First-principles data

Ir1 O4 Ti1 [Cmmm]
functional: r2SCAN
shear modulus G: 105 GPa
Young's modulus of elasticity: 279 GPa
Poisson ratio: 0.32
mass density: 7.94 g/cc
K: 260 GPa
universal anisotropy index (5G_V/G_R + K_V/K_R − 6): 2.7

Pt2 Rh1 Zn1 [P4/mmm]
functional: r2SCAN
D(E_F): 0.71 per eV per atom

SrNi3Cu9 [C2/m]
functional: r2SCAN
optical reflectivity R at 450 nm: 56 %
optical reflectivity R at 550 nm: 58 %
optical reflectivity R at 633 nm: 61 %
optical reflectivity R at 650 nm: 61 %

Ir2 Pt1 Zn4 [Cmmm]
functional: r2SCAN
remark: metallic, and in good metals electrons carry most of the heat
carrier thermal conductivity at 300 K according to the Wiedemann–Franz law: 58 W/m·K
B/G ratio: 2.63
compressional wave velocity: 4.51 km/s
transverse sound velocity: 2.26 km/s
average sound velocity: 2.54 km/s
Debye temperature θ_D: 306 K
κ_L,min: 0.83 W/m·K

CsNpI6 [R-3m]
functional: r2SCAN+rVV10
local magnetic moment on Np: 3.04 μB
local magnetic moment on I: -0.12 μB

Mg1 Pa2 Rb2 Te6 [C2/m]
functional: r2SCAN+rVV10
abs(C_Q) for Mg: 0.489 MHz
position of the highest-frequency peak in the magnesium NQR spectrum: 0.139 MHz

P1 Rh1 Ti1 [Pnma]
functional: r2SCAN
single-crystal elastic constant C44: 112 GPa
single-crystal elastic constant C55: 123 GPa
single-crystal elastic constant C66: 123 GPa

F1 Fe1 O1 [P42/m]
functional: r2SCAN+U
linear pressure coefficient of E_g: 3.9 meV/GPa
calculated volume deformation potential of the band gap a_V: -0.57 eV
calculated rate of change of the minimum vertical gap with the natural logarithm of volume: -0.04 eV
logarithmic derivative of the magnetic moment with respect to volume: 0.10
K: 144 GPa

AgInSbS4 [Imma]
functional: r2SCAN
bulk modulus B: 67 GPa

Cr2 Ni1 O8 Pa1 [I-4m2]
functional: r2SCAN+U
effective DOS N_v (T = 300 K): 8.9e+19 per cm³
energy offset ΔE to the next same-spin valence band: 0.27 eV
splitting between the highest spin-up and highest spin-down valence states: 2.06 eV

C1 Ga1 Y3 [Imma]
functional: r2SCAN
real part of the dielectric function at 633 nm: 4.5
imaginary permittivity ε″ at 633 nm: 17

Au5 In1 La1 [I-4m2]
functional: r2SCAN
D(E_F): 0.44 per eV per atom

La1 Ni2 Si2 Y1 [P-3m1]
functional: r2SCAN
width of the photon-energy range with hyperbolic dispersion: 0.00 eV
average interband ε₂ between 800 and 2500 nm: 36

C2 Na2 Ni1 O6 [R-3]
functional: r2SCAN+U
volume: 10.2 Å^3/atom

Br6 Cu1 Rh1 Tl1 [C2]
functional: r2SCAN+rVV10
volume: 29.2 Å^3/atom

Ag12ZnSn3 [P4/mmm]
functional: r2SCAN
mean Bader effective charge Q_B of Ag: -0.09 e
mean Bader effective charge Q_B of Zn: 0.33 e
mean Bader effective charge Q_B of Sn: 0.26 e

Mg4 Ru1 Y5 [P4/mmm]
functional: r2SCAN
real part of the dielectric function at 633 nm: -2.1
imaginary permittivity ε″ at 633 nm: 15

Al2 Ir1 V1 [Fm-3m]
functional: r2SCAN+SOC
magnetization due to electron spin: 0.58 T

Ba6 Cu1 Rh2 [C2/m]
functional: r2SCAN+rVV10
mean Bader effective charge Q_B of Ba: 0.78 e
mean Bader effective charge Q_B of Rh: -1.75 e
mean Bader effective charge Q_B of Cu: -1.20 e

MgRh3 [I4/mmm]
functional: r2SCAN
occupation n_4d per Rh atom: 8.4
occupied Rh 4d band centre relative to E_F: -2.61 eV

C18H36N8O8S2 [P-1]
functional: r2SCAN+SOC
valence-band spin splitting: 0.00 meV
spin-splitting coefficient α_VB: 0.00 eV Å
conduction-band spin splitting Δ_c: 0.00 meV
conduction band spin splitting parameter α_c: 0.00 eV Å

AgScTe2 [R-3m]
functional: r2SCAN+rVV10 shifted to the HSE06 gap
RI (long-wavelength limit): 3.30
ε_∞: 10.9
real refractive index (589 nm): 4.34
optical anisotropy Δn in the long-wavelength limit: 0.185
birefringence at 589 nm: 0.453
threshold energy for direct absorption of 1 per micrometer: 1.73 eV

Mn3 Ni1 P2 [Pmc21]
functional: r2SCAN
bulk modulus B: 98 GPa

O12 Rb2 Te1 W3 [P31c]
functional: r2SCAN
volume: 15.7 Å^3/atom
lab value: volume = 15.46 Å³/atom (diffraction)